Calculated properties

Crystal & Symmetry & System & lab value & Functional & Remark & Result \\
\hline
orthorhombic SnZr₂SrS₆ & Pmc2₁ & - & - & DFT (r2SCAN) & - & density 4.04 g/cm³; signed distance to the hull of all other phases (positive above) 13 meV/atom; E_coh per atom 5.09 eV per atom \\
Sr4Fe4O11 & Pmmm & - & Sr4Fe4O11 (Cmmm): volume 12.17 Å³/atom (diffraction) & DFT (r2SCAN) & - & mean atomic volume 11.9 Å^3/atom \\
tetragonal ordered Cs₀.₂₅Rb₀.₂₅Na₀.₅H & P4mm & - & - & DFT (r2SCAN) & - & density 2.58 g/cm³; signed distance to the hull of all other phases (positive above) 12 meV/atom; E_coh per atom 1.88 eV per atom \\
rhombohedral thallium monoselenide (TlSe) & R3̄m & - & TlSe (tetragonal, I4/mcm): formation enthalpy -61.1 kJ/mol (298 K) & DFT (r2SCAN) & - & ΔHf -0.34 eV per atom \\
Co2Ga & P63/mmc & - & - & DFT (PBE) & - & mean atomic volume 11.8 Å^3/atom \\
rhombohedral Ag₂MgNd & R3̄m & - & - & DFT (PBEsol) & - & density 7.32 g/cm³; D(EF) 0.88 per eV per atom \\
orthorhombic PdCs₂O₂ & Immm & - & - & r2SCAN+rVV10 & - & net magnetization 0.00 μB per atom \\
hexagonal BeNaAs & P6₃/mmc & - & - & HSE06, on the structure from r2SCAN+rVV10 & - & optical dielectric constant ε∞ calculated with HSE06 7.10 \\
tetragonal sodium tetrafluorobromate (NaBrF₄) & I4/mcm & - & - & hybrid DFT (HSE06) & - & calculated band gap 4.85 eV \\
rhombohedral molybdenum mononitride (MoN) & R3̄m & - & MoN (hexagonal): density 9.2 g/cm³ (298 K) & DFT (r2SCAN) & - & density 9.09 g/cm³; E_coh per atom 5.63 eV per atom; D(EF) 0.56 per eV per atom \\
cubic perovskite cesium calcium fluoride & Pm3̄m & - & - & DFT (r2SCAN) & - & density 4.14 g/cm³; signed distance to the hull of all other phases (positive above) -11 meV/atom; E_coh per atom 4.82 eV per atom \\
ThOF2 & Pm & - & - & DFT (r2SCAN) & - & calculated band gap 5.57 eV \\
orthorhombic InYBa₂Te₅ & Cmc2₁ & - & - & r2SCAN+rVV10 & - & density 5.69 g/cm³; signed distance to the hull of all other phases (positive above) -10 meV/atom; E_coh per atom 4.23 eV per atom \\
triclinic NSF & P1 & - & - & r2SCAN, on the structure from r2SCAN+D4 & - & optical relative permittivity at the r²SCAN level 2.73 \\
orthorhombic ScHoO₂Br₂ & Pmmn & - & - & hybrid DFT (HSE06) & 4f levels left out & calculated band gap 4.42 eV \\
trigonal Co₉O & P3̄m1 & - & - & DFT (PBE) & - & net magnetization 1.33 μB per atom \\
cubic potassium hexafluororhenate(IV) (K₂ReF₆) & Fm3̄m & - & - & DFT (PBE) & - & net magnetization 0.00 μB per atom \\
zinc-blende ZnS & F4̄3m & - & - & DFT (r2SCAN) & - & net magnetization 0.00 μB per atom \\
monoclinic TaLuCa₂O₆ & P2₁/c & - & - & hybrid DFT (HSE06) & - & calculated Eg (direct) 5.68 eV \\
Gd2InGe2 & P4/mbm & - & - & DFT (PBE) & - & net magnetization 0.00 μB per atom \\
tetragonal Be₅GeO₄N₂ & P4̄m2 & - & - & DFT (r2SCAN) & - & density 3.79 g/cm³; signed distance to the hull of all other phases (positive above) 58 meV/atom; E_coh per atom 5.83 eV per atom \\
orthorhombic CuYS₂ & Pnma & - & - & r2SCAN+rVV10 & - & calculated band gap 1.86 eV \\
orthorhombic TiBaLi₂O₄ & Ama2 & - & - & hybrid DFT (HSE06) & - & calculated band gap 6.11 eV \\
orthorhombic PdYC₂ & Amm2 & spin-unpolarized & - & DFT (r2SCAN) & - & density 6.63 g/cm³; E_coh per atom 6.13 eV per atom; D(EF) 0.28 per eV per atom \\